formula  space group  case  expt.  theory  remark  result
Ni  #225  (001) slab, d_slab = 5.3 Å  Ni (Fm-3m): mean surface energy = 2.28 J/m² (crystal-vapor)  MACE-MPA-0 (machine-learned potential)  -  surface energy 2.64 J/m^2
Ga2Al3P3As2  #8  -  -  PBE  -  calculated widest gap in the density of states around EF 1.460 eV; calculated energy gap between occupied and unoccupied states 1.460 eV
LaRh2As2  P4/nmm  (100) surface, 8.7 Å film  bulk LaRh2As2 (tetragonal CaBe2Ge2-type, P4/nmm): band gap = 0 eV (metallic, no gap)  PBE  -  calculated E_gap 0.00 eV
NbWTi2O8  #6  -  -  PBEsol  -  heat of formation -2.72 eV per atom
Sr2MnO4  #139  -  a = 3.787, c = 12.496 Å (β, K2NiF4 type)  LDA  -  lattice parameter along the a axis 3.706 Å; c-axis lattice parameter 12.30 Å
GaB4P5  #8  neutral P vacancy (V_{P}) (site 1 of 5), 30-atom cell, μi = μi(pure element)  -  PBE+D3(BJ)  doubtful: it includes the strain energy of another functional's geometry  formation energy 5.49 eV
YScAl4N6  #8  -  -  PBE  -  calculated widest gap in the density of states around EF 2.632 eV; calculated energy gap between occupied and unoccupied states 2.632 eV
tetragonal PbTiO3  P4mm  Al substituting for Pb, 25% Al  -  PBEsol  -  lattice parameter along the a axis 3.876 Å; avg. dopant–NN distance (8 neighbors) 2.352 Å; ΔV_atom/V_atom -0.279 %
Cs2SnBrI5  #107  Nb incorporated on the Sn sublattice (Nb_{Sn}), 1 out of 4  Cs2SnBrI5 (alloy, Fm-3m): optical gap = 1.38 eV (film, UV-vis-NIR absorption edge)  r2SCAN  -  calculated widest gap in the density of states around EF 0.660 eV; calculated energy gap between occupied and unoccupied states 0.027 eV
GeSi5  #156  (11-20) slab, d_slab = 5.9 Å, hydrogen termination  -  PBE  -  EA 3.33 eV
BeMgO2  #156  neutral antisite Be on the Mg sublattice (Be_{Mg}), 36-atom simulation cell  -  PBE  -  average outward relaxation of the first-neighbor shell around the defect -0.212 Å; maximum host-atom displacement Δr_max 0.217 Å
AuCuSn8  #21  -  -  PET-OMat-S (machine-learned potential)  -  bulk modulus B 47 GPa
Hf2NbN3  #71  (001) slab, d_slab = 19.0 Å  -  PBE  -  average DOS within approximately ±0.2 eV of the Fermi level 0.412 states/eV per atom
YSc2N3  -  thin (110)-oriented layer, parent-cubic {100} orientation, thickness of about 9 Å, with replacement of the outermost yttrium by aluminum  -  PBE  -  EA 3.79 eV
CoFe  #221  (110) slab, d_slab = 3.9 Å  -  LDA  -  total magnetic moment per atom 2.13 μB/atom
In4AlP4As  #8  neutral interstitial As (As_{i}), 30-atom simulation cell  -  PBEsol  doubtful: the moment doesn't fit the electron count, so bands are partly filled on this k-mesh  total spin magnetic moment of the cell 0.501 μB; largest on-site spin moment 0.090 μB
cubic perovskite SrNbO3  #221  -  -  r2SCAN  -  average DOS within approximately ±0.4 eV of the Fermi level 0.244 states/eV per atom; shear modulus (VRH average) 89.91 GPa; Young's modulus E in the Hill approximation 233.0 GPa; elastic modulus C11 375.5 GPa; elastic modulus C12 97.67 GPa; elastic modulus C44 66.71 GPa
ordered Ga0.75Al0.25N  #156  -  Ga0.75Al0.25N (alloy, P63mc): band gap = 3.95 eV (film, 106 nm, 300 K, spectroscopic ellipsometry)  HSE06@PBE  -  calculated E_gap 3.39 eV
ε-Ti2N  #136  -  formation enthalpy = -397.4 kJ/mol (handbook value quoted as experimental)  PBE  doubtful: it includes the strain energy of another functional's geometry  heat of formation -1.36 eV per atom
C  #166  2D form, 4L  C (graphene): work function = 4.5 eV (monolayer, undoped)  LAK  -  vacuum work function 4.26 eV
Hf3Sb2S3  #189  (10-10) slab, d_slab = 6.2 Å  -  PET-MAD-S 1.6 (machine-learned potential)  -  surface energy 1.48 J/m^2
TaNbRu2  P4/mmm  -  -  PBEsol  -  average volume per atom 15.5 Å3/atom
IrNi3GeSi3  Pm  Ga substituting for Si (next to 2 Ge, 1 Ir and 5 Ni), 1 in 12  -  PBEsol  -  average DOS within approximately ±0.4 eV of the Fermi level 0.290 states/eV per atom
WTe2  -  Ta incorporated on the W sublattice (Ta_{W}) in a sheet, doped with 25% tantalum  -  optB86b-vdW  -  vacuum work function 4.83 eV